DFT results

With r2SCAN+rVV10, we obtain for Cs2TiCl6 (Fm-3m) a shear modulus of 8 GPa and a Young's modulus of 21 GPa. Calculations on ZrLiSb (#129) with r2SCAN yield a shear modulus of 15 GPa and a Young's modulus of 40 GPa. Calculations on La3FeBr3 (P21/m) with r2SCAN+rVV10 yield a shear modulus of 16 GPa and a Young's modulus of 40 GPa. As measured, Si (Fd-3m) has a shear modulus of 66.2 GPa and a Young's modulus of 179 GPa (diamond cubic, 298 K). With r2SCAN+rVV10, we obtain for c-Si a shear modulus of 68 GPa and a Young's modulus of 166 GPa. With r2SCAN+rVV10, we obtain for SnS2C2N2 (#2) a shear modulus of 8 GPa and a Young's modulus of 21 GPa. With r2SCAN, we obtain for SnAu2Mg3 (#123) a shear modulus of 17 GPa and a Young's modulus of 48 GPa. As measured, Al3Ni2 (P-3m1) has a Young's modulus of 224 GPa. With r2SCAN, we obtain for δ-Al3Ni2 a shear modulus of 100 GPa and a Young's modulus of 244 GPa. With r2SCAN+rVV10, we obtain for sulvanite-type VCu3Se4 a shear modulus of 25 GPa and a Young's modulus of 62 GPa. Calculations on geikielite (TiMgO3) with r2SCAN+rVV10 yield a shear modulus of 97 GPa and a Young's modulus of 246 GPa. Calculations on RaMn2P2 (I4/mmm) with r2SCAN yield a shear modulus of 37 GPa and a Young's modulus of 91 GPa. In experiments on Fe2MgO4 (alloy, Fd-3m), the shear modulus is 80.1 GPa (ultrasonics at 300 MPa). Calculations on inverse spinel Fe2MgO4 (#91) with r2SCAN+U yield a shear modulus of 83 GPa and a Young's modulus of 217 GPa. Calculations on CaMn2F6 (P42/mnm) with r2SCAN+U yield a shear modulus of 27 GPa and a Young's modulus of 75 GPa. With r2SCAN+rVV10, we obtain for Gd5N (#12) a shear modulus of 25 GPa and a Young's modulus of 64 GPa. With r2SCAN+rVV10, we obtain for Cd5Te4S (Imm2) a shear modulus of 14 GPa and a Young's modulus of 38 GPa. With r2SCAN, we obtain for WPd15Se32 (#2) a shear modulus of 28 GPa and a Young's modulus of 72 GPa. With r2SCAN+rVV10, we obtain for Ti2NbSi2 (P4/mbm) a shear modulus of 113 GPa and a Young's modulus of 277 GPa. Calculations on pyrochlore Ir2In2O7 with r2SCAN yield a shear modulus of 89 GPa and a Young's modulus of 234 GPa. With r2SCAN, we obtain for Zr4YN4 (#12) a shear modulus of 119 GPa and a Young's modulus of 297 GPa. Calculations on PdMg4Y (#51) with r2SCAN+rVV10 yield a shear modulus of 27 GPa and a Young's modulus of 69 GPa. With r2SCAN+rVV10, we obtain for CF4 (#15) a shear modulus of 5 GPa and a Young's modulus of 14 GPa. Calculations on Ni7Fe (#225) with r2SCAN yield a shear modulus of 105 GPa and a Young's modulus of 271 GPa. Calculations on Nb2Ta3Ge4 (#14) with r2SCAN yield a shear modulus of 70 GPa and a Young's modulus of 185 GPa. Calculations on NiMn2 (#71) with r2SCAN+rVV10 yield a shear modulus of 55 GPa and a Young's modulus of 142 GPa. Calculations on Cu3Zr3O (#227) with r2SCAN yield a shear modulus of 68 GPa and a Young's modulus of 178 GPa. Calculations on Ga3Co4Mn (#47) with r2SCAN yield a shear modulus of 94 GPa and a Young's modulus of 239 GPa. With r2SCAN, we obtain for SnAg2Lu2 (#127) a shear modulus of 38 GPa and a Young's modulus of 100 GPa. Calculations on ThTl2Se3 (#11) with r2SCAN+rVV10 yield a shear modulus of 16 GPa and a Young's modulus of 41 GPa. With r2SCAN, we obtain for La4Sn2Sb (I-42d) a shear modulus of 27 GPa and a Young's modulus of 69 GPa. With r2SCAN, we obtain for FeMn2Ge3 (#143) a shear modulus of 53 GPa and a Young's modulus of 133 GPa. Calculations on ZrRhAs (F-43m) with r2SCAN yield a shear modulus of 64 GPa and a Young's modulus of 169 GPa. Calculations on ReTiB (#63) with r2SCAN yield a shear modulus of 198 GPa and a Young's modulus of 483 GPa. With r2SCAN, we obtain for Cu2Ni7 (#162) a shear modulus of 91 GPa and a Young's modulus of 237 GPa.